ordered FeGe0.5Si0.5 in P-6m2, no. 187 | AM05 | near-Fermi-level density of states (DOS, window half-width ≈ 0.4 eV): 0.803 states/eV per atom | electron spin polarization in an energy window around EF: -59.08 % | max. atomic spin moment ms: 1.192 μ_B
TaW3S6Te2 in P-6m2, no. 187 | DFT-LDA | near-Fermi-level density of states (DOS, window half-width ≈ 0.4 eV): 0.214 states/eV per atom
Au3Cu5Sb8 in P-3m1, +2% biaxial strain in the (0001) plane | DFT (PBEsol) | near-Fermi-level density of states (DOS, window half-width ≈ 0.4 eV): 0.429 states/eV per atom | strain energy per atom: 7.215 meV atom⁻¹ | average in-plane stress (tensile positive): 3.014 GPa
WMoSe2Te2 in Pm, no. 6, uniaxial strain ε = -1% along [100] | TPSS | near-Fermi-level density of states (DOS, window half-width ≈ 0.4 eV): 0.291 states/eV per atom
barium magnesium boride (BaMgB8) in Pmn21, no. 31 | RPBE (remark: doubtful) | near-Fermi-level density of states (DOS, window half-width ≈ 0.4 eV): 0.050 states/eV per atom
Ga3Al3NAs5 in Pm, +2.4% uniaxial strain along [001] | DFT (PBEsol) | near-Fermi-level density of states (DOS, window half-width ≈ 0.4 eV): 0.039 states/eV per atom | strain energy per atom: 4.253 meV atom⁻¹ | axial stress under uniaxial loading (tensile positive): 2.760 GPa
tantalum iron germanide (TaFeGe) in P-62m, no. 189, ferromagnetic configuration | DFT (PBEsol) | near-Fermi-level density of states (DOS, window half-width ≈ 0.4 eV): 0.786 states/eV per atom | max. atomic spin moment ms: 0.000 μ_B
intermetallic MgMn6Sn6 in P6/mmm, no. 191, antiferromagnetic order between adjacent (0001) planes | r2SCAN meta-GGA | near-Fermi-level density of states (DOS, window half-width ≈ 0.4 eV): 0.604 states/eV per atom | max. atomic spin moment ms: 2.890 μ_B; vs experiment: MgMn6Sn6 (P6/mmm): ordered moment = 2.32 μB (powder, for Mn, 2 K, neutron diffraction)
nickel boride (Ni3B) in Pnma, no. 62 | DFT-LDA | near-Fermi-level density of states (DOS, window half-width ≈ 0.4 eV): 0.879 states/eV per atom
zirconium niobium molybdenum nitride (ZrNb3Mo2N6) in P3m1, no. 156, biaxial ε∥ = -1.2%, (0001) plane | DFT (PBE) | near-Fermi-level density of states (DOS, window half-width ≈ 0.4 eV): 0.356 states/eV per atom | strain energy per atom: 6.159 meV atom⁻¹ | average in-plane stress (tensile positive): -7.606 GPa
InB5P2Sb4 in P3m1, no. 156 | DFT (PBEsol) | near-Fermi-level density of states (DOS, window half-width ≈ 0.4 eV): 0.093 states/eV per atom
Al2NP in P3m1, no. 156 | r2SCAN meta-GGA | near-Fermi-level density of states (DOS, window half-width ≈ 0.4 eV): 0.136 states/eV per atom